Computed values

PBE gives CuBrCl$_8$ in P-1, triclinic a volume of 38 Å³ per atom.

r2SCAN predicts that LaCu$_7$O$_{12}$ in Im-3, cubic has a net magnetic moment of 0.0 μB per atom.

HSE06 predicts that CuPt-ordered InAlP2 in R3m has a calculated least direct gap of 2.40 eV. When In0.5Al0.5P (zincblende random alloy, F-43m) is measured, the smallest direct gap is 2.6 eV (film, low-temperature optical absorption).

r2SCAN predicts that KMn$_2$N$_2$ in I4/mmm, tetragonal has a density of 3.88 g/cm³, an energy above competing phases of 32 meV/atom, a cohesive energy of 3.82 eV/atom and a states at Fermi level of 0.82 per eV per atom.

PBEsol, quasi-harmonic to first order predicts that Th3InN in Pm-3m has a mean linear thermal expansion at 300 K by PBEsol of 8.4 10⁻⁶/K, a mean linear thermal expansion from 300 to 1000 K by PBEsol of 9.2 10⁻⁶/K and a mean Grüneisen parameter at 300 K by PBEsol of 1.56.

r2SCAN+U gives Rb$_2$MgCrF$_6$ in P4/mmm, tetragonal a largest atomic moment of 3.17 μB, a magnetisation of 0.00 T and a lead of parallel spins over the best other order of -9 meV per magnetic atom.

HSE06 predicts that CdV$_2$O$_6$ in Cm, monoclinic has a calculated band gap of 3.9 eV.

r2SCAN+U gives Ag$_3$NiF$_6$ in Pmma, orthorhombic a formation energy of -1.5 eV per atom.

r2SCAN+rVV10 gives PbSO$_4$ in Cmcm, orthorhombic a density of 5.63 g/cm³, an energy above competing phases of 28 meV/atom and a cohesive energy of 4.54 eV/atom. When PbSO4 (Pnma) is measured, the density is 6.4 g/cm³ and the cohesive energy is 2390.4 kJ/mol, or 4.1291 eV per atom (standard enthalpy of atomisation at 298 K).

r2SCAN+U gives SrMnSi$_2$O$_6$ in Imm2, orthorhombic a volume of 9 Å³ per atom.

r2SCAN predicts that ThZrN$_2$Se in P3m1, trigonal has a net magnetic moment of 0.0 μB per atom.

r2SCAN gives Na$_5$Cr$_2$Nb$_3$O$_{10}$ in P3m1, trigonal a largest atomic moment of 2.41 μB, a magnetisation of 0.00 T and a lead of parallel spins over the best other order of -34 meV per magnetic atom.